DFT results

- Mo1 Rh9 (P6̄m2): GFN1-xTB (tight binding) volume 15 Å³ per atom
- ordered Sc₀.₆Al₀.₂Ga₀.₂N (Imm2), biaxially strained by +0.75% in the (010) plane: MACE-MPA-0 (machine-learned potential) volume 11 Å³ per atom
- Ta1 Zn3 (Pm3̄m): DFT-PBEsol volume 14 Å³ per atom
- ordered Hf₀.₅Zr₀.₂₅Ti₀.₂₅O₂ (P4̄m2), at 6 gigapascals: PET-MAD-S 1.6 (machine-learned potential) volume 11 Å³ per atom
- CuInSe2 (Pmn21), -1% biaxial strain in the (010) plane: SevenNet-l3i5 (machine-learned potential) volume 25 Å³ per atom; vs observed: unstrained CuInSe2 (I-42d): volume 24.29 Å³/atom (diffraction)
- Ag2 Hg1 In2 S5 (P3m1): PBE+D3(BJ) volume 26 Å³ per atom
- ordered InTe₀.₅S₀.₅ (Fmmm): DFT-r2SCAN volume 30 Å³ per atom
- MgCdZn2O4 (Amm2), +1.6% uniaxial strain along [010]: vdW-DF-cx volume 14 Å³ per atom
- C1 Hf1 Si2 Te8 (P3m1): rev-vdW-DF2 volume 56 Å³ per atom
- ordered BaTi₀.₅Zr₀.₅O₃ (P4/mmm): SevenNet-0 (machine-learned potential) volume 14 Å³ per atom
- C1 Mo2 N2 Nb1 (P6̄m2): DFT-PBEsol volume 10 Å³ per atom
- Ca1 Ge2 Pd2 (I4/mmm), biaxially strained by -1.5% in the (001) plane: DFT-PBE volume 19 Å³ per atom